Calculated properties

Q: What does r2SCAN0 give for iridium replacing vanadium in scheelite-type YVO4 (space group #88) (25% Ir doping)?
A: The calculated max. energy gap near EF is 2.993 eV, the calculated occupied-unoccupied gap is 2.993 eV, the net magnetic moment of the simulation cell (spin only) is 2 Bohr magnetons and the maximum local spin moment is 0.970 Bohr magnetons.
Experimentally, undoped YVO4 (I41/amd) has a band gap of 3.78 eV (optical absorption).

Q: What does DFT-PBEsol give for the (101) face of Al2TeSe4 (space group #87) (9.7-Å-thick slab)?
A: The calculated direct band gap is 1.549 eV.

Task: estimate the r2SCAN+rVV10 result for KCrSeTe (space group R3m).
Answer: net magnetic moment μ 0.8 μ_B/atom

Q: What does DFT-HSE06 give for intermetallic Sc2Pd2Pb (space group #127)?
A: The calculated Eg is 0.0 eV.

Q: What does DFT-r2SCAN give for intermetallic Pt3Ni4 (space group #166)?
A: The net magnetic moment μ is 0.6 μ_B/atom.

Q: What does DFT (LDA) give for a film with its surfaces parallel to the (10-10) planes of ScCoGe (scandium cobalt germanide) (ca. 11 Å thick, in the ordered crystal's own setting, outermost Sc sites occupied by Hf) (remark: doubtful)?
A: The maximum local spin moment is 0.002 Bohr magnetons.

Task: estimate the DFT-HSE06 result for the (101) face of intermetallic La5In3 (space group #140) (11.0-Å-thick slab).
Answer: average DOS within approximately ±0.2 eV of the Fermi level 0.804 states/eV per atom

Task: estimate the DFT-PBEsol result for intermetallic Co2IrCu2Al3 (space group #25).
Answer: cell parameter a 2.885 angstrom, b 4.044 angstrom, lattice parameter c 8.282 angstrom, crystal density 8.905 g cm⁻³, mean distance to the closest neighbouring atom 2.467 angstrom and average nearest-neighbor distance around Ir (CN = 12) 2.638 angstrom

Q: What does DFT-r2SCAN give for the (10-11) face of intermetallic Co2Pd3 (space group #166) (6.9-Å-thick slab)?
A: The net magnetic moment μ is 1.0 μ_B/atom.

Q: What does DFT-PBEsol give for a neutral Sn-on-Ge antisite in SnGeTe2 (space group Fdd2) (32-atom cell, from the pure elements)?
A: The energy of formation is -0.4 eV.

Q: What does DFT-r2SCAN give for hafnium replacing zirconium (6-fold site) in Zr3AlN2 (zirconium aluminum nitride) (space group #194) (sublattice concentration 1/24) (remark: doubtful)?
A: The substitution energy E_sub is 0.0 eV.

Q: What does optPBE-vdW give for a neutral Cl interstitial in RbLi2YCl6 (space group R-3) (40-atom cell, from the pure elements) (remark: doubtful: it includes the strain energy of another functional's geometry)?
A: The energy of formation is 0.6 eV.

Task: estimate the rVV10 result for the (10-10) surface of Rb2CdSnCl6 (space group R-3) (8.7 Å film).
Answer: surface energy σ 0.2 J m-2

Task: estimate the TPSS result for bismuth replacing antimony in Pd2InSb (palladium indium antimonide) (space group #187) (sublattice concentration 1/8) (remark: doubtful: it includes the strain energy of another functional's geometry).
Answer: substitution energy E_sub 0.4 eV

Q: What does DFT-HSE06 give for gallium replacing platinum (next to 4 Pd and 8 Pt) in intermetallic MoPt6Pd (space group #123) (sublattice concentration 1/24)?
A: The average DOS within approximately ±0.4 eV of the Fermi level is 0.615 states/eV per atom.

Task: estimate the DFT-HSE06 result for Sn2SiSe2S2 (space group #8).
Answer: volume per atom 30 Å³ per atom

Q: What does AM05 give for intermetallic Sc4Mo4Cr15Co (space group #160)?
A: The average DOS within approximately ±0.4 eV of the Fermi level is 0.976 states/eV per atom.

Task: estimate the DFT-HSE06 result for MgCN2 (space group Pnma).
Answer: cell parameter a 10.84 angstrom, b 3.270 angstrom and lattice parameter c 4.793 angstrom

Q: What does DFT-r2SCAN give for the (11-20) face of Ca2Cu2PAs (space group #187) (8.1-Å-thick slab)?
A: The mean distance to the closest neighbouring atom is 2.475 angstrom, the film thickness measured between the outermost atomic centers is 6.406 angstrom and the shortest interatomic contact is 2.231 angstrom.

Task: estimate the DFT (LDA) result for a (11-20) film of Ni2Ga2Al (about 8 Å thick (on the ordered crystal's own axes), with In for the outermost Al).
Answer: WF 4.8 eV

Q: What does HSEsol give for the (010) face of Hg3SSe2 (space group #9) (19.3-Å-thick slab)?
A: The electron affinity is 5.2 eV.

Task: estimate the DFT (LDA) result for a neutral H interstitial in Ca2NbN3 (space group Cmc21) (36-atom cell).
Answer: net magnetic moment of the simulation cell (spin only) 0.936 Bohr magnetons and maximum local spin moment 0.227 Bohr magnetons

Q: What does DFT-PBEsol give for the (10-11) face of Ni2Se3 (nickel selenide) (space group #167) (7.5-Å-thick slab)?
A: The average DOS within approximately ±0.2 eV of the Fermi level is 0.717 states/eV per atom.

Task: estimate the DFT-r2SCAN result for Lu substituting for Mo in MoP (space group P3m1) (1 in 18).
Answer: substitution energy E_sub -0.2 eV